r2SCAN predicts that the zirconium titanium nitride Zr$_{2}$TiN$_{2}$ in Immm has a rigidity modulus of 80 GPa and a Young's modulus E of 212 GPa.

HSE06 predicts that lanthanum tungsten nitride (LaWN$_{3}$) in R3c has an electron complexity factor (HSE06) of 4.4, a smallest principal electron effective mass (HSE06) of 0.80 m₀, an effective mass m* of electrons along the axis of largest mass from the HSE06 hybrid functional of 1.14 m₀, a HSE06 minimum direct CB1–CB2 splitting near the CBM of 0.08 eV, an assured electron complexity factor (HSE06) of 4.4 and an assured m*$_{DOS}$,e (HSE06) of 2.69 m₀.

r2SCAN predicts that a (100) slab of Cu$_{4}$SO$_{4}$Te in P2$_{1}$3 has a valence band maximum below the vacuum level of 5.66 eV.

DD-RSH-CAM with spin-orbit coupling predicts that BiAlB$_{2}$O$_{6}$ in R$\bar{3}$ has a computed DD-RSH-CAM minimum direct gap minus fundamental gap of 0.16 eV.

G0W0 from r²SCAN gives Mg6Cd3In in P21/m an inelastic lifetime τ of 2 eV electrons in the G0W0 approximation of 10.2 fs, a single-shot GW inelastic MFP of excited electrons at 2 eV of 9.7 nm, a single-shot GW inelastic MFP of excited electrons at 5 eV of 1.8 nm, a quasihole lifetime at 2 eV from one-shot GW of 8.5 fs and a hole λ$_{inel}$ (2 eV, G₀W₀) of 7.9 nm.

r²SCAN+rVV10 predicts that a (130) slab of cesium thallium telluride CsTlTe$_{5}$ in Cmcm has a surface energy of 0.27 J/m^2.

Boltzmann equation in r²SCAN predicts that the silver magnesium gallium telluride AgMg$_{2}$GaTe$_{4}$ in I$\bar{4}$ (temperature: 300) has a κ$_{l}$,avg at T = 300 K (r²SCAN) of 2.87 W/mK, a r2SCAN BTE phonon thermal conductivity κ$_{ph}$ in the direction of poorest heat conduction at 300 K of 2.49 W/mK, a κ$_{L}$,max/κ$_{L}$,min at 300 K (r2SCAN, BTE) of 1.23, a r2SCAN BTE mode-averaged phonon linewidth normalized by frequency at 300 K of 1.58 % and a ratio of coherence conductivity κ$_{c}$ to total lattice thermal conductivity κ$_{L}$ at 300 K (BTE with the r2SCAN functional) of 2.44 %.

r2SCAN gives La$_{3}$B$_{2}$N$_{4}$ in Immm a fraction of the positive contribution to thermal expansion canceled by modes with negative Grüneisen parameters at 300 K (r2SCAN) of 0.00 % and a r2SCAN full-QHA average linear CTE at 300 K of 8.2 10⁻⁶/K.

r²SCAN+rVV10 gives CuMg2InSe4 in I-42m a K$_{0}$ of 57 GPa.

r²SCAN+rVV10 gives a (02$\bar{1}$) slab of RbSbBrF$_{3}$ in P$\bar{1}$ a surface energy of 0.26 J/m^2.

r2SCAN predicts that a (101) slab of molybdenum manganese boride MoMn$_{3}$B$_{4}$ in Pm has a surface energy of 2.73 J/m^2.

r2SCAN gives the titanium molybdenum sulfide TiMoS$_{3}$ in P2$_{1}$/m a r2SCAN square-wire resistivity ρ (w = 8 nm, T = 300 K, any SOC correction included) of 119.7 μΩ cm, an electron mean free time in the Drude model at 300 K of 7.5 fs, a Ziman resistivity ρ$_{e}$-ph at T = 77 K (r²SCAN plus SOC correction, if any) of 15.82 μΩ cm, a r2SCAN plasma frequency of 2.49 eV, a temperature coefficient of the phonon-limited resistivity at 300 K (r2SCAN, with any spin-orbit correction) of 0.371 % per K and a ratio of worst-direction to best-direction resistivity in r2SCAN, after any SOC correction of 1.84.

In the lab, Sc2Si2O7 (C2/m) shows a thermal conductivity of 9.3 W/(m K) (polycrystal, 295 K, steady-state thermoreflectance). HSE06 predicts that thortveitite (Sc2Si2O7) in C2/m has a κ$_{lat}$ (a axis, 300 K, HSE06 BTE) of 10.34 W/mK, a lattice thermal conductivity κ$_{b}$ at 300 K from HSE06 BTE calculations of 9.71 W/mK, a HSE06 κ$_{ph}$(300 K) along the crystallographic c axis from the Peierls–Boltzmann equation of 11.47 W/mK, a phonon mean free path at which the normalized cumulative κ$_{L}$ reaches 0.5 (BTE with HSE06, T = 300 K) of 48.6 nm, an average lattice thermal conductivity without isotope scattering at 300 K from the Boltzmann transport equation using HSE06 of 10.53 W/mK and a fractional four-phonon scattering rate Γ$_{4}$/Γ$_{tot}$ of heat-carrying phonons at 300 K from the HSE06 Boltzmann transport equation (BTE) of 12.5 %.

r²SCAN+D4 predicts that Nd(C$_{4}$H$_{10}$O$_{4}$)Cl$_{3}$·6H$_{2}$O in P$\bar{1}$ has a theoretical density of 2.13 g/cm³ and a formation energy ΔE$_{cp}$ relative to the most competing phases of 71 meV atom⁻¹.

r²SCAN+rVV10 gives anti-bixbyite trimagnesium diphosphide a total magnetic moment per atom of 0.00 μB/atom.

r2SCAN predicts that BaNd2Mn2O7 in I4/mmm has a rigidity modulus of 81 GPa and a Young's modulus E of 208 GPa.